First-principles data

We ran PBE+D3(BJ) on rutile GeO2 (P4_2/mnm) (+0.5% isotropic strain within the (001) plane) and found that its calculated smallest direct gap is 1.067 eV. As measured, unstrained GeO2 (rutile, P42/mnm) has a band gap of 4.68 eV.
We ran LDA on LiC (Immm) (-0.8% isotropic strain within the (001) plane) and found that its energy relative to the unstrained cell is 0.958 meV/atom and its mean in-plane stress, positive in tension is -1.139 GPa.
When WSiC2 (P-4m2) (on the lattice of TiSiC2) is calculated with vdW-DF-cx, the density of states within about 0.2 eV of the Fermi level is 0.467 states/eV per atom.
When Cu2Al3 (P-3m1) (-1% biaxial strain in the (0001) plane) is calculated with PBEsol, the resistivity times mean free path, ρλ (along c) is 14.62 10⁻¹⁶ Ω m², the energy relative to the unstrained cell is 2.517 meV/atom and the mean in-plane stress, positive in tension is -2.836 GPa.
We ran PET-OMAD-S (machine-learned potential) on Rb4BrF3 (Pm-3m) and found that its elastic Debye temperature is 196.3 K.
We ran GFN1-xTB (tight binding) on AlB3N4 (P-43m) and found that its calculated smallest direct gap is 5.228 eV.
When HfZr2C3 (P-3m1) is calculated with AM05, the density of states within about 0.2 eV of the Fermi level is 0.147 states/eV per atom.
We ran PBEsol on Sc2GaN3 (I4/mmm) (-4.5% uniaxial strain along [001]) (remark: doubtful: the gap is so narrow that the bands may be inverted) and found that its mean electron effective mass is 0.26 electron masses.
We ran GW (G0W0@PBE) on SrS (Fm-3m) (in the unit cell of CaS) and found that its calculated smallest direct gap is 3.755 eV. Experimentally, unstrained SrS (NaCl structure, Fm-3m) has a smallest direct gap of 4.83 eV (2 K, at X).
When HfTi2N3 (I4/mmm) is calculated with PBEsol, the formation energy is -1.88 eV per atom.
When WC-type MoP is calculated with r2SCAN, the volume is 14.5 Å³ per atom. When MoP (P-6m2) is measured, the volume is 14.35 Å³/atom (diffraction).
When w-AlN (+1% [11-20] uniaxial strain) is calculated with mBJ, the mean electron effective mass is 0.34 electron masses.
We ran PET-OMAD-S (machine-learned potential) on Hf2TiN3 (P-3m1) and found that its bulk modulus is 247 GPa.
We ran PBEsol on TiTa2NbC4 (I-4m2) and found that its formation energy is -0.77 eV per atom.
When rock-salt ZrC (Fm-3m) (+1.5% isotropic strain within the (001) plane) is calculated with r2SCAN, the calculated band gap is 0.00 eV.
We ran PET-MAD-S 1.6 (machine-learned potential) on BeZnS2 (P3m1) (-1.5% isotropic strain within the (0001) plane) and found that its volume is 16.6 Å³ per atom.
We ran RPBE on HfTaNb2C4 (I-4m2) (remark: doubtful: it includes the strain energy of another functional's geometry) and found that its formation energy is -0.72 eV per atom.
We ran RPBE on wurtzite BP (+2% [0001] uniaxial strain) and found that its calculated smallest direct gap is 2.786 eV. When BP (F-43m) is measured, the smallest direct gap is 4.25 eV (film, photo- and electroreflectance).
When hexagonal Na3Sb (P63/mmc) is calculated with PBEsol, the volume is 29.0 Å³ per atom. When Na3Sb (P63/mmc) is measured, the volume is 29.48 Å³/atom (diffraction).
We ran PBEsol on body-centered cubic Mo (+2% [111] uniaxial strain) and found that its resistivity from phonons at 300 K (in the basal plane) is 5.475 μΩ cm, its resistivity from phonons at 300 K (along c) is 5.476 μΩ cm, its electron-phonon coupling constant λ is 0.437 and its electrons' mean free path at 300 K is 12.39 nm. Measurements on unstrained Mo (Im-3m) find a resistivity of 5.2 μΩ cm (bulk). Measurements on unstrained Mo (bcc, Im-3m) find a resistivity of 5.2 μΩ cm (273 K) and an electron–phonon coupling constant of 0.41 (by McMillan's formula, from McMillan equation with mu* = 0.13).
We ran PBEsol on cristobalite-type BAsO4 (I-4) (at 5 GPa) (remark: without LO-TO splitting) and found that its highest zone-center phonon frequency is 946 cm⁻¹.
When AlB2-type YB2 (P6/mmm) (at 3 GPa) is calculated with PBEsol, the change in volume is -1.666 %.
When Li2CP2 (I4/mmm) is calculated with LDA, the lowest optical phonon at the zone centre (negative if imaginary) is 78.36 cm⁻¹.
We ran MS2 on HfTi2B6 (R-3m) (remark: doubtful: it includes the strain energy of another functional's geometry) and found that its energy of mixing from TiB2 and HfB2 in the P6/mmm structure is 21.82 meV/atom.